Simulation summary

H3OI (R3m, rhombohedral), on the lattice of H3OBr
functional: rVV10
remark: doubtful: it relaxed to a cell whose proportions differ from the given one's by over 8%; without LO-TO splitting
highest zone-center phonon frequency: 2769 cm⁻¹

AgHSe (Aem2, orthorhombic), +3% biaxial strain in the (100) plane
functional: r²SCAN+D3(BJ)
computed smallest direct gap: 2.116 eV

MnPtCl6 (R-3, rhombohedral)
functional: LDA+U
largest spin moment on one atom: 4.567 μB

Sc2Co2MnFeGe4 (C222, orthorhombic)
functional: DFT (PBEsol)
remark: not the ground state
lowest optical phonon at the zone centre (negative if imaginary): 66.41 cm⁻¹

Ca2Ag (I4/mcm, tetragonal)
functional: optPBE-vdW
density of states within about 0.4 eV of the Fermi level: 0.802 states/eV per atom

Mg4CuGa (I422, tetragonal), -3% biaxial strain in the (100) plane
functional: PET-MAD-S 1.6 (machine-learned potential)
energy relative to the unstrained cell: 9.635 meV/atom
mean in-plane stress, positive in tension: -2.950 GPa

HfTiPd2W2 (Imm2, orthorhombic), +1.5% uniaxial strain along [010]
functional: mBEEF
volume: 16.7 Å³ per atom

HfTiAsP (P6_3mc, hexagonal)
functional: hybrid DFT (HSE06)
density of states within about 0.2 eV of the Fermi level: 0.218 states/eV per atom

BePb3S2Te2 (R3m)
functional: DFT (r2SCAN)
formation energy: -0.42 eV per atom

Rh3PdGa2 (P-3m1)
functional: DFT (PBEsol)
remark: without LO-TO splitting
highest zone-center phonon frequency: 255 cm⁻¹

NaSnAs (P3m1, trigonal)
functional: WC
computed smallest direct gap: 0.674 eV
measured: NaSnAs (P63mc): smallest direct gap 0.76 eV (powder, diffuse reflectance)

MgCdZn2 (Cmmm, orthorhombic)
functional: MACE-MPA-0 (machine-learned potential)
shear modulus (Hill average): 10.34 GPa
Young's modulus (Hill average): 28.78 GPa
Poisson's ratio (Hill average): 0.391
longitudinal speed of sound in a polycrystal: 3.121 km/s
transverse speed of sound in a polycrystal: 1.319 km/s
elastic Debye temperature: 167.3 K